Crystal; Symmetry; Case; observed; Method; Remark; Result
Ca2Cu3; Cmce, orthorhombic; -; -; DFT (r2SCAN); -; bulk modulus 57 GPa
LiSm2OsO6; P21/c; (10-2) surface; -; DFT (r2SCAN); -; surface energy 1.2 J/m²
ullmannite-type IrSbS; -; -; -; a thermal average over PBEsol's bands (fitted to HSE06's, with spin-orbit coupling); -; holes' conductivity mass on HSE06's bands 0.462 mₑ
CdBe2Te3; Cc; -; -; phonons at Γ and the response to a field (r²SCAN); -; "static permittivity, as AMSET was given it 9.5; polar phonon's effective energy 28 meV"
Nb6GaSn; Pm-3, cubic; -; -; r²SCAN+rVV10; the magnetic order is undecided; "largest atomic moment 0.15 μB; magnetisation 0.13 T; size of the spin polarisation at Fermi level 2 %; lead of parallel spins over the best other order 3 meV per magnetic atom"
YInSn2; Cmmm, orthorhombic; (151)-oriented surface; -; DFT (r2SCAN); -; work function 4.1 eV
Sc6Ni2Pd; Immm, orthorhombic; (011)-oriented surface, no spin; -; DFT (r2SCAN); -; work function 3.6 eV
delafossite LuAgO2; -; -; -; hybrid DFT (HSE06); -; theoretical band gap 3.5 eV
scandium niobate; Cmcm, orthorhombic; -; ScNbO4 (monoclinic wolframite-type, P2/c): band gap 4.8 eV (powder, UV-vis diffuse reflectance); hybrid DFT (HSE06); -; theoretical least direct gap 4.12 eV
MgCd2Se3; Cmc21, orthorhombic; -; -; DFT (r2SCAN); -; formation energy -1.0 eV per atom
Pd5Ag2Sb; I4/mmm; -; -; DFT (r2SCAN); -; volume 16 Å³ per atom
Mg4VO5; C2/m, monoclinic; -; -; DFT (r2SCAN); -; bulk modulus 172 GPa
GdCr3(BO3)4; R32; (01-12) surface; -; r²SCAN+U; -; surface energy 1.4 J/m²
Y4AlSe3; Pm-3m; -; -; DFT (r2SCAN); -; "product of λ and the phonons' mean square energy in r2SCAN, with any correction for spin-orbit coupling 71 meV²; logarithmic mean energy of the phonons that couple in r2SCAN, with any correction for spin-orbit coupling 15.6 meV"
Ag2Al2TeS3; C2; -; -; DFT (r2SCAN); -; "lattice thermal conductivity along a at 300 K by the Boltzmann equation in r2SCAN 0.82 W/(m K); lattice thermal conductivity along b at 300 K by the Boltzmann equation in r2SCAN 0.74 W/(m K); lattice thermal conductivity along c at 300 K by the Boltzmann equation in r2SCAN 0.83 W/(m K); free path beyond which half of the heat is carried at 300 K by the Boltzmann equation in r2SCAN 9.6 nm; mean lattice thermal conductivity with one isotope of each element at 300 K by the Boltzmann equation in r2SCAN 0.79 W/(m K); share of the heat-carrying phonons' scattering that is by four-phonon collisions at 300 K by the Boltzmann equation in r2SCAN 23.0 %"
Li5Fe5Cr2O12; C2; -; -; r²SCAN+U; -; formation energy -2.0 eV per atom
stannite-type CuZn2GaSe4; -; -; -; derived from AMSET without the carriers' screening of phonons (r²SCAN's bands fitted to HSE06's, with spin-orbit coupling), and from the phonons' Boltzmann equation (r²SCAN); -; peak figure of merit with holes at 600 K for the lattice scaled from 300 K 0.181
AgGa3As2Se2; P-4m2, tetragonal; -; -; phonons at Γ and the response to a field (r²SCAN); -; "static permittivity, as AMSET was given it 12.5; polar phonon's effective energy 26 meV"
strontium metaniobate; Pbcn, orthorhombic; -; -; hybrid DFT (HSE06); -; magnetic moment 0.0 μB per atom
scheelite-type zirconium germanate; -; -; -; DFT (r2SCAN); -; theoretical Kane energy of the transition across the least direct gap 0.01 eV
Pt3Cd2; I4/mmm, tetragonal; -; -; DFT (r2SCAN); -; "density 16.20 g/cm³; energy above competing phases 32 meV/atom; cohesive energy 4.14 eV/atom; states at Fermi level 0.38 per eV per atom"
Si3As4; P-43m, cubic; -; -; evGW0; -; theoretical band gap 1.1 eV
V5S8; C2/m; -; -; Meep, on r²SCAN with the gap of HSE06; -; "wire-grid extinction ratio at 365 nm 21.4 dB; wire-grid transmittance at 365 nm 69 %"
Ca3MoO6; P21/c, monoclinic; (110)-oriented surface; -; DFT (r2SCAN); -; surface energy 1.1 J/m²
NiCu2Zn; P4/mmm, tetragonal; -; -; r²SCAN with the coupling to phonons; -; Sommerfeld coefficient γ in r2SCAN, with any correction for spin-orbit coupling 2.54 mJ/(mol K²)
Be5Te3Se2; C2; gap: HSE06, wavelength: 292, thickness: 500; -; r²SCAN with independent particles and HSE06's gap, where absorption reaches 1 per μm; by direct transitions alone, 1.20 eV above the indirect gap; photon energy at which absorption reaches 1 per μm 4.04 eV
InSCl; P21/c, monoclinic; -; -; r²SCAN+rVV10; -; "lattice thermal conductivity along a at 300 K by the Boltzmann equation in r2SCAN 0.70 W/(m K); lattice thermal conductivity along b at 300 K by the Boltzmann equation in r2SCAN 1.71 W/(m K); lattice thermal conductivity along c at 300 K by the Boltzmann equation in r2SCAN 1.09 W/(m K); free path beyond which half of the heat is carried at 300 K by the Boltzmann equation in r2SCAN 12.5 nm; mean lattice thermal conductivity with one isotope of each element at 300 K by the Boltzmann equation in r2SCAN 1.15 W/(m K); share of the heat-carrying phonons' scattering that is by four-phonon collisions at 300 K by the Boltzmann equation in r2SCAN 30.0 %"
Tc12Fe17; I-43m, cubic; -; -; r²SCAN+DMFT at 600 K with a fixed double counting, paramagnetic, with an assumed rate for phonons; -; "resistivity at 600 K by DMFT 105 μΩ cm; Seebeck coefficient at 600 K by DMFT 1.7 μV/K"
Lu2NS; P63/mmc, hexagonal; (20-21)-oriented surface; -; DFT (r2SCAN); -; surface energy 1.4 J/m²
Sc2Ti2O7; Fd-3m; -; -; r²SCAN+rVV10; -; magnetic moment 0.0 μB per atom
ZnSnSb2; I-42d; -; -; DFT (r2SCAN); -; formation energy -0.1 eV per atom
CaRh2O4; Pnma, orthorhombic; -; -; perturbation theory (r²SCAN); -; electronic permittivity, as AMSET was given it 7.9